Calculated properties

With PET-OMat-S (machine-learned potential), we obtain for MnTe [Cmc21] (-0.75% uniaxial strain along [010]) (remark: doubtful) an energy relative to the unstrained cell of 0.143 meV/atom and a uniaxial stress, positive in tension of -0.211 GPa.

With WC, we obtain for zinc-blende ZnS [F-43m] a theoretical band gap of 1.84 eV. Experiment gives ZnS (F-43m) a band gap of 3.68 eV (zincblende, 300 K).

With EAM (force field), we obtain for FeCo2Ni [P-6m2] a bulk modulus of 166 GPa.

Calculations on intermetallic GdCu5 [P6/mmm] with LDA+U (remark: doubtful) yield a density of states at the Fermi level of 1.110 states/eV per atom and a spin polarisation near the Fermi level of 54.79 %.

Calculations on CuCo2GaO4 [C2/m] (+2.4% biaxial strain in the (100) plane, other dimensions held) with DFT (LDA) yield a mean distance to the nearest neighbour of 1.905 Å, a shortest distance from Co to its first shell of neighbours of 1.878 Å and a longest distance from Co to its first shell of neighbours of 1.911 Å.

Calculations on WMoO6 [Pmm2] (-1.5% uniaxial strain along [100]) with PET-OMat-S (machine-learned potential) yield an energy relative to the unstrained cell of 4.683 meV/atom and a uniaxial stress, positive in tension of -6.922 GPa.

With GLLB-SC, we obtain for ordered Ga0.5Al0.5BN2 [Cm] (+2.4% biaxial strain in the (001) plane) a theoretical smallest direct gap of 5.814 eV.

With SevenNet-0 (machine-learned potential), we obtain for tantalum niobium oxide (TaNbO5) [I4mm] a volume of 19.5 Å³ per atom.

With r²SCAN+D4, we obtain for ordered In0.5Al0.5O [P4/mmm] a density of states within about 0.2 eV of the Fermi level of 0.194 states/eV per atom and a mean Fermi velocity of 3.516 10⁵ m/s.

With HSE06@PBE, we obtain for ordered K0.5Na0.5HS [Pm] (-1% biaxial strain in the (001) plane) a theoretical smallest direct gap of 3.908 eV.

Calculations on PdSe (palladium(II) selenide) [P63/mmc] with SevenNet-l3i5 (machine-learned potential) yield an energy relative to the P42/m structure of 74.24 meV/atom.

Calculations on K5CuSb2 [R-3m] (+2.4% biaxial strain in the (0001) plane) with DFT (LDA) yield a volume of 34.2 Å³ per atom.

With PET-OMAD-S (machine-learned potential), we obtain for ordered CdSe0.5Te0.5 [R-3m] a volume of 24.6 Å³ per atom.

With DFT (LDA), we obtain for BaBiO2Cl [Cmcm] a lattice constant a of 5.782 Å, a lattice constant b of 12.55 Å, a lattice constant c of 5.628 Å, a density of 6.728 g/cm³, a mean distance to the nearest neighbour of 2.470 Å and a shortest distance from O to its first shell of neighbours of 2.176 Å. As measured, BaBiO2Cl (Cmcm) has a = 5.88, b = 12.945, c = 5.677 Å (single crystal, single-crystal X-ray diffraction, on the paper's own axes).

With PBE+D3(BJ), we obtain for tantalum molybdenum selenide (TaMoSe4) [Cm] (+1% biaxial strain in the (100) plane) a density of states within about 0.2 eV of the Fermi level of 0.521 states/eV per atom, an energy relative to the unstrained cell of 2.485 meV/atom and a mean in-plane stress, positive in tension of 2.025 GPa.

With DFT (LDA), we obtain for intermetallic Zr2VW3 [Cmmm] (on the lattice of Ta2VW3) a density of states within about 0.2 eV of the Fermi level of 0.964 states/eV per atom.

Calculations on GaB5N5P [P3m1] with PET-OMat-S (machine-learned potential) (remark: without LO-TO splitting) yield a highest zone-center phonon frequency of 1205 cm⁻¹.

With HSE06@PBE, we obtain for beta-quartz germania [P6222] a theoretical smallest direct gap of 5.197 eV. In the lab, GeO2 (rutile, P42/mnm) shows a band gap of 4.68 eV.

Calculations on a 2D form of TaS2 (tantalum disulfide) (+2% biaxial strain in its plane) with PET-OMat-S (machine-learned potential) yield an energy relative to the unstrained cell of 11.34 meV/atom and a mean in-plane stress, positive in tension of 2.765 N/m.

Calculations on tin zirconium selenide (Sn4ZrSe10) [P-3m1] with DFT (LDA) yield a theoretical smallest direct gap of 0.628 eV.

With SevenNet-0 (machine-learned potential), we obtain for lead hafnium ruthenium oxide (Pb2HfRuO6) [I4mm] a volume of 13.6 Å³ per atom.

Calculations on lanthanum yttrium tantalum oxide (LaYTa2O8) [C2] (+1.5% biaxial strain in the (001) plane, other dimensions held) with DFT-PBEsol yield a theoretical band gap of 4.04 eV.

Calculations on Ga4TeSe3 [P3m1] with revPBE+D3(BJ) yield a mean electron effective mass of 0.09 electron masses.

Calculations on CaZnPI [R3m] with DFT-r2SCAN (remark: doubtful) yield a hole mass (harmonic mean over directions) of 0.313 m_e.